First-principles data

r²SCAN predicts that tetragonal Dy5Pd2Sb [I4/mcm] has a volume of 25.2 Å³ per atom.
VASP (mBJ) gives an In4AsP3 film of thickness 1.06 µm and doping density 3 × 10^16 cm^-3 a breakdown voltage of 41.7 V, a log10 of the tunnelling current at breakdown of -8.36 A/cm², an electrons' drift velocity at breakdown of 0.498 10⁷ cm/s and a field at which holes ionise 10⁴ times per cm of 0.404 MV/cm.
r²SCAN gives orthorhombic MgPtCu [Pnma] a volume of 14.4 Å³ per atom.
r2SCAN+rVV10 gives orthorhombic LiPaO3 [Immm] a net magnetic moment of 0.00 μB per atom.
r2SCAN+rVV10 predicts that AcNiGe [P4/nmm] has a density of 8.88 g/cm³, a cohesive energy of 4.89 eV/atom and a states at Fermi level of 0.686 per eV per atom.
r2SCAN+D4 gives ThTeF2 [Cmcm] a formation energy of -3.32 eV per atom.
BEEF-vdW gives beta-MgPd3 [Pm-3m] a formation energy of -0.47 eV per atom.
r²SCAN gives orthorhombic PrCoSi2 [Cmcm] a density of 6.11 g/cm³, an energy above competing phases of 17 meV/atom and a states at Fermi level of 0.49 per eV per atom.
r²SCAN predicts that interstitial H in Ra4Sr2Al9 [R-3m] has a binding energy of one added H atom of 0.59 eV, a volume that one added H atom takes up of -5.1 Å³ and a change of the cell's net moment with one H atom added of 0.00 μB.
Our DFT code (LDA) gives Al incorporated in Si(001) at ε = +1% under As exposure with Δμ(As) = −0.08 eV a surface energy of 0.519 J/m², a clearing potential of -0.913 eV, a mean surface stress of 1.95 N/m, a distance to a phase boundary of 0.83 eV and a segregation energy of -0.532 eV.
r2SCAN+D4 gives monoclinic yttrium oxide fluoride [P2_1/c] a density of 4.87 g/cm³ and an energy above competing phases of 11 meV/atom. Measurements on YOF (phase not stated) find a density of 5.18 g/cm³.
r²SCAN gives cubic double perovskite barium magnesium tungstate a formation energy of -3.01 eV per atom.
r²SCAN gives a (001)-oriented tetragonal Y2Ni2PbBi surface [P-4m2] (remark: on the Ni side of (001), nearest to Ni) an energy of CH4's fragments side by side in r2SCAN of -0.45 eV.
r²SCAN gives hexagonal Ra2FeNbO6 [P6_3mc] a formation energy of -2.73 eV per atom.
r2SCAN+rVV10 gives a (311)-oriented cubic PtBe5 surface [F-43m] (remark: may be polar) a surface energy of 2.63 J/m².
r²SCAN predicts that trigonal Ra5Cl2F8 [P3m1] has a net magnetic moment of 0.00 μB per atom.
r²SCAN predicts that trigonal NaErCdF6 [P3] (remark: 4f levels left out) has a computed least direct gap of 6.11 eV.
r²SCAN predicts that a (101)-oriented orthorhombic DyRuSi surface [Pnma] has a surface energy of 1.30 J/m².
RPBE predicts that a (131)-oriented orthorhombic Ni5Be surface [Cmmm] has an adsorption energy of C by RPBE of 2.14 eV, an adsorption energy of O by RPBE of -0.18 eV and an adsorption energy of C less that of O by RPBE of 2.32 eV.
r²SCAN gives tetragonal Pd2CuAg5 [I4mm] a formation energy of -0.04 eV per atom.
r2SCAN+rVV10 predicts that monoclinic indium trichloride [C2/m] has a net magnetic moment of 0.00 μB per atom.
PBE predicts that Ba2La7In3N3 [Cmmm] has a volume of 28.9 Å³ per atom.
HSE06 with charged-cell correction predicts that 10^20.35 cm⁻³ Ta-doped WS2 from growth at 700 °C and anion share 0.6 has an acceptor level of 0.189 eV.
HSE06 gives NbReO6 [P21] a computed band gap of 2.64 eV.
r²SCAN gives monoclinic V2MoO8 [Cm] a volume of 13.3 Å³ per atom. As measured, V2MoO8 (Cmm2) has a volume of 13.18 Å³/atom (diffraction).
r²SCAN predicts that a (001)-oriented tetragonal LaReSi surface [P4/nmm] has a surface energy of 0.40 J/m².
r²SCAN predicts that orthorhombic Ba2ScInO5 [Ima2] has a computed band gap of 2.46 eV.
r2SCAN+rVV10 predicts that CeHTe [P63/mmc] has a volume of 21.8 Å³ per atom.
r2SCAN+D4 predicts that tetragonal ZnSbO2Cl [P4mm] has a net magnetic moment of 0.00 μB per atom.
Our DFT code (PBEsol) gives AlN: AlN with 1 Sc and 2 H added, and 1 Al removed, in charge state +2, structure 3d8825 an energy from the start of -0.75 eV.
Quantum ESPRESSO (PBE, equivalent core) predicts that the H3CO–Si(NH)–O–Si–H surface dimer under −1% strain has a O 1s shift of 0.49 eV and a Si 2p shift of the left atom of 1.97 eV.
r²SCAN predicts that tetragonal RhCu2Be2 [P4/mmm] has a density of 7.88 g/cm³, an energy above competing phases of 39 meV/atom, a cohesive energy of 4.49 eV/atom and a states at Fermi level of 0.26 per eV per atom.